## PbCd₃Se₃Te (Pmm2, orthorhombic), -3% biaxial strain in the (010) plane
B3LYP results
theoretical smallest direct gap: 2.529 eV

## CsKH₂I₄ (I422, tetragonal), at 0.5 GPa
DD-RSH-CAM results
theoretical smallest direct gap: 5.987 eV

## beta-white P, at 0.5 GPa
DFT (LDA) results
theoretical smallest direct gap: 2.689 eV
lab value: P (fibrous red phosphorus, P-1) at ambient pressure: band gap 1.9 eV

## chalcostibite CuSbS2 (Pnma), -1% biaxial strain in the (001) plane
DFT-HSE06 results
theoretical smallest direct gap: 1.704 eV
lab value: unstrained CuSbS2 (Pnma): smallest direct gap 1.6 eV (300 K, optical absorption)

## LaAlSeS (Pm, monoclinic), +0.8% biaxial strain in the (001) plane
rSCAN results
theoretical smallest direct gap: 1.166 eV

## ZnAl2SnP4 (I-42m)
DFT-HSE06 results
theoretical smallest direct gap: 2.320 eV
hole mass (harmonic mean over directions): 0.280 m_e

## TiSiC2 (P-4m2), +1.6% uniaxial strain along [100]
SCAN+rVV10 results
theoretical smallest direct gap: 0.884 eV

## ordered Cd₀.₄Zn₀.₆O (Cm, monoclinic)
r2SCAN+D4+SOC results
theoretical smallest direct gap: 0.496 eV
lab value: Cd0.4Zn0.6O (alloy, wurtzite, P63mc): optical gap 2.95 eV (direct, electrodeposited polycrystalline film, optical transmission)

## BN (F-43m), +0.8% biaxial strain in the (110) plane
GFN1-xTB (tight binding) results
theoretical smallest direct gap: 9.573 eV
lab value: BN (hexagonal (layered), P63/mmc): smallest direct gap 6.42 eV (film, 300 K, photocurrent excitation spectroscopy)

## CsNbOBrCl₃ (P1, triclinic)
DD-r2SCANH results
theoretical smallest direct gap: 4.854 eV

## FrCs₃Br₄ (Cmmm, orthorhombic)
DFT-HSE06 results
theoretical smallest direct gap: 5.285 eV

## rhombohedral LaAlO₃ (R-3c, rhombohedral), +0.8% uniaxial strain along [0001]
PBEsol+D3 results
theoretical smallest direct gap: 3.828 eV
lab value: unstrained LaAlO3 (R-3c): band gap 5.6 eV (single crystal, optical measurement)

## CuPt-ordered In₀.₅Al₀.₅P (R3m, rhombohedral)
GW (G0W0 from PBEsol) results
theoretical smallest direct gap: 2.290 eV
lab value: In0.5Al0.5P (zincblende random alloy, F-43m): smallest direct gap 2.6 eV (film, low-temperature optical absorption)

## Sr₂SH₂ (I4/mmm, tetragonal)
DD-RSH-CAM results
theoretical smallest direct gap: 4.322 eV

## ordered In₀.₄Al₀.₆Sb (I-4m2, tetragonal), at 1 GPa
CAM-B3LYP results
theoretical smallest direct gap: 3.812 eV

## InGa₃P₃As (R3m, rhombohedral), -0.5% biaxial strain in the (0001) plane
MS0 results
remark: doubtful: the differences between the cells may be largely numerical noise or rounding
theoretical smallest direct gap: 0.678 eV